How well do first-principles methods describe TiFeCoSi (F-43m)?

Net moment
- calculated, DFT-PBE: 0.25 μB/atom
- calculated, PBEsol+SOC: 0.25 μB/atom
- calculated, r²SCAN+SOC: 0.25 μB/atom
- calculated, OFR2: 0.25 μB/atom
- calculated, MS-B86bl: 0.25 μB/atom
- calculated, BEEF-vdW: 0.25 μB/atom
- calculated, vdW-DF-cx: 0.25 μB/atom
- calculated, WC: 0.25 μB/atom
- calculated, DFT-PBEsol: 0.25 μB/atom
- calculated, LAK: 0.25 μB/atom
- calculated, DFT (r2SCAN): 0 μB/atom
- calculated, vdW-DF: 0.25 μB/atom
- calculated, optB86b-vdW: 0.25 μB/atom
- calculated, BLYP: 0.245 μB/atom
- measured: 0.3108 μB (saturation moment per atom, magnetometry)